First-principles data

Calculations on orthorhombic Ba$_2$ZnSe$_3$ (Pnma, no. 62) with HSE06 yield a lattice parameter a of 9.204 Å, a lattice parameter b of 4.423 Å and a c-axis length of 17.74 Å.

Calculations on the trigonal LaAl$_2$C$_2$(10-11) surface (P-3m1, no. 164) (thickness t = 11.0 Å) with vdW-DF3-opt1 (remark: doubtful: it includes the strain energy of another functional's geometry) yield an E$_{surf}$ of 1.53 J/m².

Calculations on monoclinic In$_2$Al$_3$P$_3$As$_2$ (Cm, no. 8) with GFN1-xTB (tight binding) yield a shear modulus (VRH average) of 26.19 GPa, a polycrystalline Young's modulus (Hill) of 69.36 GPa, a ν (Hill average) of 0.324 and a calculated Vickers hardness (empirical relation) of 3.955 GPa.

Calculations on the trigonal Pb$_5$SnS$_4$Se$_2$(10-10) surface (P-3m1, no. 164) (thickness t = 10.9 Å) with PBEsol yield an E$_{vac}$ − E$_{VBM}$ of 4.66 eV.

Calculations on a neutral Si vacancy (site 2 of 2) in Y8Si5As (I-4) (28-atom cell, from the pure elements) with HSE06 (remark: doubtful: it includes the strain energy of another functional's geometry) yield a defect formation energy of 2.83 eV.

With r2SCAN, we obtain for $\mathrm{V_{Ta}}^{0}$ (site 2 of 2) in monoclinic Ta$_2$Nb$_4$C$_3$ (Cm, no. 8) (supercell of 27 atoms) a N(E) within ~0.4 eV of E$_F$ of 0.454 states/eV per atom.

With r²SCAN+rVV10, we obtain for the (110) surface of Au5Ag4Al (P4/mmm) (8.3 Å film) (remark: doubtful) a N(E) within ~0.2 eV of E$_F$ of 0.236 states/eV per atom.

Calculations on rock-salt zirconium nitride (Fm-3m, no. 225) with r2SCAN yield a volume of 12.1 Å³ per atom. When ZrN (Fm-3m) is measured, the volume is 11.99 Å³/atom (diffraction).

With N12, we obtain for Li18Th9As17Se (R3m) a computed maximum bandgap in the neighbourhood of the Fermi energy of 1.068 eV and a computed E$_{LUMO}$ − E$_{HOMO}$ of 0.000 eV.

Calculations on rhombohedral ZrSHBr (R3m, no. 160) with vdW-DF3-opt1 yield an electron effective mass of 0.86 m₀.

Calculations on $\mathrm{In_{Sn}}$ in hexagonal La$_2$Pt$_3$Sn (P6$_3$/mmc, no. 194) (site fraction 1/6) with PBEsol yield a N(E) within ~0.4 eV of E$_F$ of 0.734 states/eV per atom.

Calculations on orthorhombic CdIrSn$_2$ (Cmcm, no. 63) with r2SCAN yield a lattice parameter a of 4.106 Å, a lattice parameter b of 9.940 Å, a c-axis length of 8.216 Å, a ρ of 10.74 g/cm^3, a mean NN distance of 2.769 Å and a mean interatomic distance between tin and its 12 nearest neighbouring atoms of 3.111 Å.

Calculations on hexagonal PdNi$_5$ (P-6m2, no. 187) with vdW-DF-C09 (remark: doubtful: it includes the strain energy of another functional's geometry) yield a formation energy of 0.10 eV atom⁻¹.

Calculations on $\mathrm{Ca_{La}}$ (next to 12 La) in tetragonal La$_5$Au (P4/mmm, no. 123) (site fraction 1/20) with r2SCAN yield a lattice parameter a of 3.838 Å, a c-axis length of 13.75 Å, a mean distance between the dopant and its 12 nearest neighbours of 3.875 Å and a change in average atomic volume of 1.242 %.

With optPBE-vdW, we obtain for the monoclinic PtPd$_5$(100) surface (C2/m, no. 12) (thickness t = 9.0 Å) a work function of 5.54 eV.

With PBEsol, we obtain for rhombohedral lanthanum scandate (R-3c, no. 167) a formation energy of -3.62 eV atom⁻¹.

Calculations on $\mathrm{Mg_{Al}}$ in cubic titanium trialuminide (site fraction 1/24) with HSE06 yield a substitution energy E$_{sub}$ of 0.48 eV.

With r2SCAN, we obtain for the monoclinic YInSe$_3$(100) surface (P2$_1$/m, no. 11) (thickness t = 13.9 Å) a mean NN distance of 2.641 Å, a vertical distance between the film's topmost and bottommost nuclei of 12.03 Å and a shortest interatomic distance d$_{min}$ of 2.517 Å.

With HSE06, we obtain for the monoclinic Fe$_5$Ga(100) surface (C2/m, no. 12) (thickness t = 10.4 Å) (remark: doubtful: it includes the strain energy of another functional's geometry) an E$_{surf}$ of 2.09 J/m².

With r²SCAN+rVV10, we obtain for the monoclinic HfTaNiSi$_2$(010) surface (C2/m, no. 12) (thickness t = 3.8 Å) (remark: doubtful: it includes the strain energy of another functional's geometry) an E$_{surf}$ of 2.69 J/m².

With r²SCAN+D3(BJ), we obtain for $\mathrm{V_{Ta}}^{0}$ in tetragonal TaPd$_5$Zn$_4$ (P4/mmm, no. 123) (40-atom cell, chemical potentials of the pure elements) a defect formation energy of 2.07 eV.

With HSE06, we obtain for a (001)-oriented film of PtPd$_8$Sn$_2$ (thickness t ≈ 12 Å (ordered-cell indices), Ni substitution at the outermost Pd sites) a computed band gap E$_g$ of 0.00 eV.

With PET-MAD-S 1.6+D3(BJ) (machine-learned potential), we obtain for $\mathrm{S_{Te}}$ (next to 1 Cd, 2 Hg and 1 Mg) in monoclinic MgCd$_2$HgTe$_4$ (Pm, no. 6) (site fraction 1/16) a substitution energy E$_{sub}$ of -0.35 eV.

With PBEsol, we obtain for the cubic cesium sodium iron chloride(110) surface (thickness t = 14.5 Å) a CBM depth below vacuum of 5.65 eV.